DFT results

crystal  space group  system  theory  remark  result  experimental value
TlScTe2  P4/mmm  -  DFT (r2SCAN)  doubtful: it includes the strain energy of another functional's geometry  heat of formation -0.48 eV per atom  -
monoclinic intermetallic Pt$_{2}$NiCu$_{3}$  Cm, monoclinic  -  DFT (LDA)  -  theoretical energy gap 0.00 eV  -
monoclinic potassium gold sulfide (KAu$_{3}$S$_{2}$)  C2/m, monoclinic  +0.75% uniaxial strain along [001]  DFT-PBE  doubtful: it relaxed to a cell whose proportions differ from the given one's by over 8%  electron effective mass m* 0.37 m_0  -
orthorhombic GeSnO$_{4}$  Cmmm, orthorhombic  -  DFT-PBE  -  V/N 11.1 Å³/atom  -
Ca2MoFeSi2  P-4m2  at 6 GPa  DFT-PBE  -  density of states within about 0.2 eV of the Fermi energy 0.616 states/eV per atom; spin polarisation in the vicinity of the Fermi level 35.83 %; maximum local spin moment 2.250 μ_B  -
hafnium zirconium selenide (HfZrSe$_{4}$)  -  nanosheet  DFT-PBE  doubtful  electron effective mass m* 0.29 m_0  -
anatase HfO2  I41/amd  +1% biaxial strain in the (001) plane  GW (G0W0 from PBEsol)  -  theoretical min. direct gap 6.613 eV  unstrained HfO2 (phase not stated): smallest direct gap = 5.9 eV
tetragonal gallium zirconium tantalum oxide (GaZrTaO$_{6}$)  P4$_{2}$nm, tetragonal  at 7.5 GPa  DFT-PBE  -  V/N 11.4 Å³/atom  -
L21 NbFe$_{2}$Al  -  +1.5% biaxial strain in the (001) plane  GW (G0W0 from PBE)  -  theoretical energy gap 0.00 eV  -
trigonal TaPF  P3m1, trigonal  -  DFT (LDA)  -  density of states within about 0.2 eV of the Fermi energy 0.657 states/eV per atom; average Fermi velocity 3.690 10⁵ m/s  -
trigonal intermetallic Co$_{3}$Al  P-3m1, trigonal  -2% uniaxial strain along [11-20]  DFT-PBE  -  density of states within about 0.4 eV of the Fermi energy 0.991 states/eV per atom; maximum local spin moment 1.729 μ_B; energy relative to the unstrained structure 3.526 meV atom⁻¹; stress along the uniaxial loading direction (positive for tension) -5.056 GPa  -
tetragonal intermetallic HfNi$_{6}$Al  P4/mmm, tetragonal  -  MACE-MPA-0 (machine-learned potential)  -  elastic stiffness coefficient c$_{44}$ 121.4 GPa; ν (Hill average) 0.278; polycrystalline longitudinal elastic wave velocity v$_{l}$ 5.556 km s⁻¹; transverse acoustic velocity v$_{T}$ in polycrystalline form 3.083 km s⁻¹; Debye temperature (elastic) 444.9 K  -
tetragonal K$_{2}$BrI  P4/mmm, tetragonal  -  DFT-PBE  -  V/N 37.0 Å³/atom  -
rhombohedral sodium copper oxide (NaCu$_{3}$O$_{2}$)  R-3m, rhombohedral  on the lattice of InCu3O2  DFT (r2SCAN)  -  theoretical min. direct gap 1.694 eV  -
trigonal GeSnC  P3m1, trigonal  -  DFT-PBE  -  D(E$_{F}$) 0.351 states/eV per atom  -
rhombohedral Ge$_{9}$Si  R3m, rhombohedral  -  r²SCAN+rVV10  doubtful: it includes the strain energy of another functional's geometry  heat of formation 0.01 eV per atom  -
SMoO6  P4/mmm  at 5 GPa  DFT-PBEsol  -  unit cell dimension a 3.639 Å; c lattice constant 6.928 Å; density ρ 4.055 g/cm3; average distance from each atom to its closest neighbor 1.728 Å; average distance from the S site to its 6 nearest neighbors 1.738 Å  -
tetragonal intermetallic AgAuCo$_{2}$In$_{8}$  P422, tetragonal  -  DFT-PBE  -  spin polarisation in the vicinity of the Fermi level -18.45 %; maximum local spin moment 0.472 μ_B  -
tungsten hafnium molybdenum sulfide WHfMo₂S₈  P6̄m2  -  GFN1-xTB (tight binding)  doubtful: it relaxed to a cell whose proportions differ from the given one's by over 8%; without LO-TO splitting  highest phonon wavenumber at q = 0 (without LO–TO splitting) 417 cm-1  -
rhombohedral Al$_{5}$P$_{2}$As$_{3}$  R3m, rhombohedral  +1% biaxial strain in the (0001) plane  DFT-PBE  without LO-TO splitting  highest phonon wavenumber at q = 0 (without LO–TO splitting) 437 cm-1  -
tetragonal YPS$_{4}$  I-4, tetragonal  -  GW (G0W0 from LDA)  -  theoretical energy gap 3.15 eV  -
rhombohedral cobalt nickel silicide (Co$_{3}$NiSi$_{4}$)  R3, rhombohedral  -1% biaxial strain in the (0001) plane  DFT-PBEsol  -  V/N 10.5 Å³/atom  -
LuNi5  P6/mmm  +2.4% biaxial strain in the (11-20) plane  revPBE  -  net spin moment 0.24 μB per atom  -
marcasite-type RuSb$_{2}$  Pnnm, orthorhombic  -  PET-OMAD-S (machine-learned potential)  -  V/N 21.0 Å³/atom  volume = 21.05 Å³/atom (diffraction)
rhombohedral intermetallic Nb$_{2}$FePt$_{3}$  R-3m, rhombohedral  -  MACE-MPA-0 (machine-learned potential)  not the ground state  V/N 16.0 Å³/atom  -
MnP-type CrP  -  -  PET-OMat-S (machine-learned potential)  -  heat of formation -0.56 eV per atom  formation enthalpy = -106.7 kJ/mol (298 K)
CuPt-ordered InGaP2  R3m  -  PET-OMat-S+D3(BJ) (machine-learned potential)  -  V/N 22.9 Å³/atom  -
monoclinic SnSiGe$_{2}$  Cm, monoclinic  -  DFT-PBEsol  -  heat of formation 0.08 eV per atom  -
CoCu  Pmmn  -  PET-OMat-S (machine-learned potential)  -  lowest zone-center optical phonon frequency (negative if imaginary) 131.3 cm-1  -
vanadium oxide (VO$_{2}$)  -  nanosheet  DFT-PBEsol  -  theoretical energy gap 0.00 eV  -
tetragonal hafnium zirconium niobium oxide (Hf$_{2}$ZrNbO$_{8}$)  P-4m2, tetragonal  -  DFT (LDA)  doubtful: it includes the strain energy of another functional's geometry  heat of formation -3.59 eV per atom  -
SrTiN2  P4/nmm  -  revTPSS  -  V/N 14.6 Å³/atom  -